Na2TaNbO6 (R3) by HSE06@PBE → calculated energy gap 6.23 eV
Nb₂WMoS₈ (Pmm2), keeping the Nb₂WMoSe₈ lattice by DFT-r2SCAN → calculated energy gap 0.00 eV
Th2S3-type Ti₂O₃, (001) plane strained biaxially by +2% by DFT-PBE (remark: doubtful: the gap is so narrow that the bands may be crossed or inverted) → calculated energy gap 0.13 eV [measured: unstrained Ti2O3 (phase not stated): band gap 0.2 eV (semiconducting phase below 390 K)]
Co₂Ni₂PbGe (P3m1), at 5 gigapascals by DFT (LDA) → calculated energy gap 0.00 eV
L10 NiCu (P4/mmm), -1% uniaxial strain along [110] by optB88-vdW → calculated energy gap 0.00 eV
La₂LuAl₃O₉ (P-3m1) by r2SCAN+rVV10 → calculated energy gap 3.83 eV
Mg₆CdZnO₈ (P2/m), (010) plane strained biaxially by +1% by WC → calculated energy gap 2.62 eV
MnB₂ (P6/mmm) by optB88-vdW (remark: not the ground state) → calculated energy gap 0.00 eV [measured: band gap 0 eV (a metal, no gap)]
Sc₂InN₃ (Immm), under biaxial strain of +2.4% in the (001) plane, other dimensions fixed by DFT-PBEsol → calculated energy gap 1.07 eV
In3AlAs4 (Cm), -1% biaxial strain in the (001) plane by DFT-PBEsol (remark: doubtful: the gap is so narrow that the bands may be crossed or inverted) → calculated energy gap 0.14 eV
zinc-blende SiGe (F-43m) by DFT-PBE → calculated energy gap 0.71 eV [measured: Si0.5Ge0.5 (alloy, amorphous): optical gap 1.45 eV (film, hydrogenated a-Si,Ge:H, about 50 at.% Ge, glow discharge, Tauc plot)]
Pd₂GeSi (Pmc2₁), +5.4% shear, axes [001] and [100] by PBE+SOC → calculated energy gap 0.00 eV
PtSSe, sheet by HSEsol → calculated energy gap 0.00 eV
CuInS₂ (P6₃/mmc) by GW (G0W0 from PBE) → calculated energy gap 1.52 eV [measured: CuInS2 (chalcopyrite, I-42d): band gap 1.53 eV (single crystal, 300 K, spectroscopic ellipsometry)]
Zn3SSeTe (P3m1), -1.5% biaxial strain in the (0001) plane by HSE06@PBE → calculated energy gap 1.05 eV
Sr₂CuO₃ (Immm), [010] axis strained uniaxially by -1.5% by revTPSS → calculated energy gap 0.00 eV [measured: unstrained Sr2CuO3 (Immm): optical gap 1.5 eV (roughly, the absorption edge, at an unstated temperature)]
GeSc₂Se₂Te₂ (C2), atomic ordering with C2 symmetry by DFT-PBEsol → calculated energy gap 0.19 eV
D019 Ti3Ga (P63/mmc), -0.75% uniaxial strain along [11-20] by rev-vdW-DF2 → calculated energy gap 0.00 eV
Zr₂TaMoC₄ (C2/m), under biaxial strain of +3% in the (100) plane, other dimensions fixed by RPBE → calculated energy gap 0.00 eV
In₂AlGaP₃As (Pmm2), at 1 gigapascals by HSE06@PBE → calculated energy gap 1.64 eV
Li₂BiNbO₆ (P4/m), at 8 gigapascals by r2SCAN+SOC → calculated energy gap 0.69 eV
zinc-blende GaAs (F-43m) by PBE+D3(BJ) → calculated energy gap 0.39 eV [measured: band gap 1.42 eV (zincblende, 300 K, spectroscopic ellipsometry)]
Rb₅AgTe₃ (P-62m), at 2 gigapascals by DFT-r2SCAN → calculated energy gap 1.46 eV
Ni2In3 (P-3m1) by DFT (LDA) → calculated energy gap 0.00 eV
Pt₁₂ZnAl₃ (P4/mmm) by DFT-PBEsol → calculated energy gap 0.00 eV
GaAlN₂ (R3m) by GW (G0W0 from PBEsol) → calculated energy gap 3.87 eV
1T-SnS₂, under biaxial strain of -2.4% in the (0001) plane, other dimensions fixed by PBE+D3(BJ) → calculated energy gap 1.33 eV [measured: unstrained SnS2 (P-3m1): band gap 2.34 eV (indirect absorption edge at 5-300 K)]
Ru₂Rh (C2/c), [001] axis strained uniaxially by -1.2% by rVV10 → calculated energy gap 0.00 eV
Th₃Ge₂ (P4/mbm), (001) plane strained biaxially by -0.75% by DFT-r2SCAN → calculated energy gap 0.00 eV
W3MoO12 (I4mm), -1.2% biaxial strain in the (001) plane by PW91 → calculated energy gap 0.28 eV
Pb4ZrO6 (R-3c) by HSEsol → calculated energy gap 2.27 eV
ScInAl₂N₄ (P-42m) by r2SCANh → calculated energy gap 3.54 eV